formula; space group; case; functional; remark; result; measured
Cr2GeSiTe6; R3; [1-100]–[11-20] shear strain: +2.25%; rVV10; -; "largest spin moment on one atom 2.993 μB; energy relative to the unstrained cell 1.529 meV/atom; shear stress 0.759 GPa"; -
B4FeNiW4; C2/m; under biaxial strain of +3% in the (100) plane; PBEsol; -; volume 10.6 Å³/atom; -
ordered W0.5Mo0.5N; P3m1; -; PBE; -; density of states within about 0.4 eV of the Fermi level 0.398 states/eV per atom; -
AsGaIn3N3; P3m1; -; PET-OMAD-S (machine-learned potential); -; lowest optical phonon at the zone centre (negative if imaginary) 42.58 cm⁻¹; -
KMoS2; P-1; uniaxial strain ∥ [100]: +2%, transverse dimensions constant; PBE; -; calculated band gap 0.79 eV; -
Zn2SeTe; P-4m2; -; PBE+D4; without LO-TO splitting; top optical phonon 196 cm-1; -
GaZn3; Immm; under biaxial strain of +2% in the (001) plane; PBE; -; "density of states within about 0.2 eV of the Fermi level 0.294 states/eV per atom; mean Fermi velocity 12.81 10⁵ m/s; mean in-plane stress, positive in tension 1.541 GPa"; -
C2CuFeO6; R-3; -; B3LYP; -; calculated band gap 0.89 eV; -
AlAsO4; P3121; -; PBEsol; -; volume 13.9 Å³/atom; volume 13.68 Å³/atom (diffraction)
SSe; P1; P1 site ordering, fraction of unlike pairs = 67%; PBE+D3(BJ); -; "density 3.932 g/cm³; mean distance to the nearest neighbour 2.208 Å; lattice constant b 6.214 Å; lattice constant c 6.278 Å"; SSe (phase not stated): density 3.29 g/cm³
MnIn2TiO6; P-6m2; -; LDA; -; largest spin moment on one atom 3.118 μB; -
Al3As5GaIn; R3m; under biaxial strain of +0.75% in the (0001) plane; optB88-vdW; -; calculated band gap 0.20 eV; -
CsCaH3; Pm-3m; -1% biaxial strain in the (111) plane; CHGNet 0.3.0 (machine-learned potential); -; "energy relative to the unstrained cell 0.351 meV/atom; mean in-plane stress, positive in tension -0.360 GPa"; -
ClCs2F6Pb; Fm-3m; -; TPSS; -; density of states within about 0.2 eV of the Fermi level 0.933 states/eV per atom; -
Nb2O5; Cmmm; -1.2% uniaxial strain along [100]; PBE; -; "lattice constant a 3.805 Å; lattice constant b 13.28 Å; lattice constant c 3.883 Å; density 4.500 g/cm³; mean distance to the nearest neighbour 1.939 Å; shortest distance from Nb to its first shell of neighbours 1.910 Å"; unstrained Nb2O5 (phase not stated): density 4.7 g/cm³
PtPd4; R-3m; +2% uniaxial strain along [0001]; r2SCAN; -; density of states within about 0.2 eV of the Fermi level 1.844 states/eV per atom; -
Al2InP3; P3m1; -; HSE06; -; calculated band gap 1.97 eV; -
WTa3; P4/mmm; -; PBEsol; -; "density of states within about 0.2 eV of the Fermi level 1.033 states/eV per atom; shear modulus (Hill average) 73.40 GPa; Young's modulus (Hill average) 199.3 GPa; elastic constant C11 330.6 GPa; elastic constant C12 188.1 GPa; elastic constant C13 184.8 GPa"; -
SiC; P63/mmc; -; r2SCAN+D4; doubtful: it includes the strain energy of another functional's geometry; energy relative to the P3m1 structure 840.3 meV/atom; -
HfS6SnTa; P3m1; at 4 GPa; PBE+D3(BJ); -; density of states within about 0.2 eV of the Fermi level 0.247 states/eV per atom; -
As7Ga5In2; Cm; Cm site ordering, fraction of unlike pairs = 38%; PET-MAD-S 1.6 (machine-learned potential); -; volume 24.4 Å³/atom; -
AgCuNi4Sb2; Pm; -; PBEsol; -; mean distance from the Sb site to its 12 nearest neighbours 2.722 Å; -
Au4Co5Sn3; P3m1; -; SevenNet-l3i5 (machine-learned potential); -; volume 16.5 Å³/atom; -
Be3Mn; Pm-3m; -; PET-OMat-S (machine-learned potential); without LO-TO splitting; top optical phonon 580 cm-1; -
CuO2Sn; P4mm; under uniaxial strain of -1.5% in the [100] direction; PBE+D3(BJ); -; volume 15.0 Å³/atom; -
AlCoIrTi; P4mm; -; SevenNet-0 (machine-learned potential); -; "elastic constant C44 72.29 GPa; Poisson's ratio (Hill average) 0.388; longitudinal speed of sound in a polycrystal 5.280 km/s; transverse speed of sound in a polycrystal 2.257 km/s; elastic Debye temperature 319.5 K"; -
half-Heusler LuNiSb; -; -; WC; -; calculated band gap 0.22 eV; -
GeNa4O6Si; Cm; at 6 GPa; PET-OMat-S (machine-learned potential); -; volume 12.7 Å³/atom; -
Te4TiW; -; freestanding sheet; r2SCAN; doubtful: it includes the strain energy of another functional's geometry; energy of formation -0.33 eV/atom; -
Cr3O8TaTl2; R-3m; -; r2SCAN; -; largest spin moment on one atom 3.060 μB; -
Hf2MgO6Zn; R3; -; PBEsol; -; "shear modulus (Hill average) 61.54 GPa; Young's modulus (Hill average) 163.8 GPa; elastic constant C11 296.0 GPa; elastic constant C12 150.8 GPa; elastic constant C13 90.82 GPa"; -
AuCoNbY; Amm2; uniaxial strain ∥ [001]: +1.5%, transverse dimensions constant; r2SCAN; -; calculated band gap 0.00 eV; -